Computed values

GeILa (space group P-3m1) was studied in r2SCAN+rVV10, where its net magnetic moment μ equals 0.00 μB/atom.
Al18Mn8MoNi9 (11-1) (space group C2/m) was studied in DFT-r2SCAN, where its vacuum work function equals 4.74 eV.
Within r2SCANh, C40 CrSi2 (space group P6222) is found to have a mean atomic volume of 11.4 Å³ per atom. When it is measured, the volume is 12.02 Å³/atom (diffraction).
Within r2SCAN+rVV10, SiBr2Cl2 (dibromodichlorosilane) (space group P2_1/c) is found to have a bulk modulus K of 7 GPa.
Within r2SCAN+rVV10, ordered BiTe0.5S2.5 (001) (space group P2_1/m) is found to have a surface energy γ of 0.26 J/m^2.
Ge3Ni5 (21-1) (space group C2/c) (no spin) was studied in DFT-r2SCAN, where its surface energy γ equals 1.64 J/m^2.
Cu2InAlS4 (space group I-4) was studied in HSE06 with spin-orbit coupling where it matters, averaged at 300 K, over all directions, where its average effective mass of holes with the HSE06 hybrid functional equals 1.42 m₀.
Within DFT-r2SCAN, the (102) surface of Ta2NbPd3 (space group Pmma) is found to have a surface energy γ of 2.31 J/m^2.
Within r2SCAN+rVV10, BiSe2 (bismuth diselenide) (space group C2/m) is found to have a mean atomic volume of 27.8 Å³ per atom.
Within DFT-HSE06, γ-copper molybdate (space group P-1) (remark: the magnetic order is undecided) is found to have a maximum magnetic moment on an individual atom of 0.76 μ_B, a magnetization of 0.00 T and an E(lowest non-FM order) − E(FM) of -13 meV per magnetic atom.
Within the study of a defect (r2SCAN, against HSE06's band edges), a P_N center in GaN4PZn2 (space group I-4) is found to have a formation energy of the defect with the Fermi level at mid-gap, under growth conditions that favour it of 2.42 eV and a formation energy of the defect on its preferred site (Fermi level at midgap, most favourable chemical potentials) of 2.42 eV.
Within r2SCAN+rVV10, F12H12HfO4W (space group C2/m) is found to have a mass per unit volume of 3.83 g cm⁻³, a decomposition energy ΔE_d (compound minus competing phases) of 44 meV/atom and an atomisation energy per atom of 4.18 eV per atom.
Within the study of doping limits (r2SCAN+rVV10, against HSE06's band edges), BiGa2Se4 (space group P4/nnc) is found to have a CBM energy minus n-type Fermi-level pinning energy of 0.66 eV.
Within r2SCAN+rVV10, Tl2Cu2GeSe4 (space group Ibam) is found to have a mass per unit volume of 7.19 g cm⁻³, a decomposition energy ΔE_d (compound minus competing phases) of 18 meV/atom and an atomisation energy per atom of 3.43 eV per atom.
Within DFT-r2SCAN, the (101) surface of NiIrGe2 (space group P21/m) (no spin) is found to have a surface energy γ of 1.57 J/m^2.
Within DFT-r2SCAN, La2O5Zr (310) (space group C2/c) is found to have a VBM depth below vacuum of 5.65 eV.
Within r2SCAN+rVV10, rock-salt yttrium monotelluride (space group Fm-3m) is found to have a formation enthalpy of -1.53 eV per atom.
N9Si3Y5 (space group Cmce) was studied in DFT-r2SCAN, where its formation enthalpy equals -1.63 eV per atom.
Within DFT-HSE06, Ba5Si8O21 (space group C2/c) is found to have a computed direct band gap of 6.30 eV.
Within DFT-r2SCAN, Ni15Sb4Zr (space group P4/mmm) (remark: the magnetic order is undecided) is found to have a net magnetic moment μ of 0.04 μB/atom.
Ge16In15ReTe48 (space group C2) was studied in r2SCAN+rVV10, where its formation enthalpy equals -0.24 eV per atom.
AgSnYb (space group P-6m2) was studied in r2SCAN+rVV10, where its bulk modulus K equals 67 GPa.
Within HSE06 with spin-orbit coupling where it matters, averaged at 300 K, over all directions, In2SiTe6 (space group C2/c) is found to have an average effective mass of holes with the HSE06 hybrid functional of 1.56 m₀.
Within DFT-PBEsol, Zr5CuBi3 (space group P63/mcm) is found to have a shear elastic modulus of 67 GPa and an elastic modulus of 169 GPa.
CrMnO6Te (space group P2_12_12) was studied in r2SCAN+U+rVV10, where its formation enthalpy equals -1.60 eV per atom.
A H_i center in Ag2GeHgSTe3 (space group Cm) was studied in r2SCAN+rVV10, against HSE06's band edges, where its formation energy of H_i⁺ at the VBM equals 0.73 eV.
Al2Fe5Ge (space group I4/mmm) was studied in DFT-r2SCAN, where its bulk modulus K equals 145 GPa.
InTi2W (space group Fm-3m) was studied in r2SCAN+rVV10, where its bulk modulus K equals 163 GPa.
N4Sc5Ti (space group C2/m) was studied in DFT-r2SCAN, where its elongation of the equilibrium morphology equals 1, its equilibrium crystal shape (ECS) flatness equals 1.095, its surface area fraction of the dominant form on the equilibrium crystal shape equals 62 %, its surface energy weighted by Wulff facet area fractions equals 1.22 J/m^2, its 5 nm particle formation energy equals -1.523 eV per atom and its sphericity of the equilibrium crystal shape equals 0.82.
In2O6SnZn (space group R3) was studied in an optimally tuned hybrid (PBE-based, with a spin-orbit correction), where its offset of the lowest direct gap above the band gap, calculated with the optimally tuned hybrid equals 0.03 eV.
Within an estimate of Ce³⁺'s light (r2SCAN+U ΔSCF and a learned potential's force constants, scaled to measurement), Ca2MgO3 (space group P-3m1) is found to have an estimated photon energy of 5d → 4f emission from trivalent cerium of 2.14 eV.
Ba4O12TiZr3 (space group I4mm) was studied in DFT-r2SCAN, where its net magnetic moment μ equals 0.00 μB/atom.